formula	space group	case	functional	average volume per atom [Å³/atom]	measured
tetragonal ordered BaMg₀.₅Zn₀.₅As₂	I-4m2, #119	-	DFT-PBEsol	25	-
C2H9N4O4P	Cc	at 2 GPa	r2SCAN+D4	8	C2H9N4O4P (Cc) at ambient pressure: volume = 9.31 Å³/atom (293 K, diffraction)
hexagonal Cu₃Ta	P6₃/mmc, #194	-	DFT-PBEsol	13	-
orthorhombic Pb₂NiBa	Cmcm, #63	-0.5% axial strain in the [100] direction	DFT-HSE06	28	-